orthorhombic CaAg2 (space group Imma), -1.5% (010) biaxial strain by r2SCAN+D3(BJ)-ATM -> cell volume per atom 22.3 A^3/atom [experiment: unstrained CaAg2 (Imma): volume = 23.05 Å³/atom (diffraction)]
W5Ag (space group Cmmm) by HSE06 -> cell volume per atom 16.1 A^3/atom
trigonal Zr2Sn2PtS10 (space group P-3m1) by PET-OMat-S+D3(BJ) (machine-learned potential) -> cell volume per atom 21.2 A^3/atom
orthorhombic ordered Ga0.2In0.8N (space group Imm2) by PBEsol -> cell volume per atom 14.6 A^3/atom
triclinic Ge4RuP4 (space group P1), -3% (001) biaxial strain by HSE06 -> cell volume per atom 17.3 A^3/atom
trigonal Pb3S2Te (space group P-3m1) by PET-OMAD-S (machine-learned potential) -> cell volume per atom 28.1 A^3/atom
tetragonal VNb2W3 (space group P4/mmm) by rev-vdW-DF2 -> cell volume per atom 16.1 A^3/atom
AcCuOTe (space group P4/nmm), +2% biaxial strain in the (001) plane by r2SCAN+D4 -> cell volume per atom 21.8 A^3/atom
LiFeCl4 (space group Cmmm) by PBEsol (remark: doubtful: it relaxed to a cell whose proportions differ from the given one's by over 8%) -> cell volume per atom 20.3 A^3/atom
BaLaPd6Au4 (space group Immm) by PBEsol -> cell volume per atom 19.4 A^3/atom
B3 aluminium phosphide by r2SCAN-L -> cell volume per atom 20.3 A^3/atom
Ca2Zn3O5 (space group R-3m) by PBEsol -> cell volume per atom 11.1 A^3/atom
cubic potassium auride (KAu) (space group Fm-3m) by LDA -> cell volume per atom 32.0 A^3/atom
tetragonal Mg2La4TlGaN2 (space group I4/mmm) by HISS -> cell volume per atom 23.3 A^3/atom
CuGeBiTe (space group R3m) by PBEsol -> cell volume per atom 28.0 A^3/atom
trigonal Nb5WC3 (space group P3m1) by MACE-MPA-0 (machine-learned potential) -> cell volume per atom 13.8 A^3/atom
tetragonal InGa2P3 (space group I-4m2), pressurized to 4 GPa by HSE06 -> cell volume per atom 21.0 A^3/atom
tetragonal Cr2IrAu5 (space group I4/mmm) by HSE06 -> cell volume per atom 16.4 A^3/atom
rhombohedral KAgF2 (space group R-3m) by SevenNet-0 (machine-learned potential) (remark: doubtful: it relaxed to a cell whose proportions differ from the given one's by over 8%) -> cell volume per atom 23.6 A^3/atom
tetragonal Ta4Nb7Mo (space group I4/mmm) by r2SCAN -> cell volume per atom 17.8 A^3/atom
cubic germanium diselenide (GeSe2) (space group Pa-3) by r2SCAN -> cell volume per atom 25.3 A^3/atom
tetragonal TiTa2Nb3 (space group P4/mmm) by CHGNet 0.3.0 (machine-learned potential) -> cell volume per atom 18.2 A^3/atom
monoclinic ScInW2N6 (space group Pm), -3% (100) biaxial strain by PBEsol -> cell volume per atom 13.7 A^3/atom
tetragonal RbF2 (space group I4/mmm), +3% [100] uniaxial strain by MS-PBEl -> cell volume per atom 21.8 A^3/atom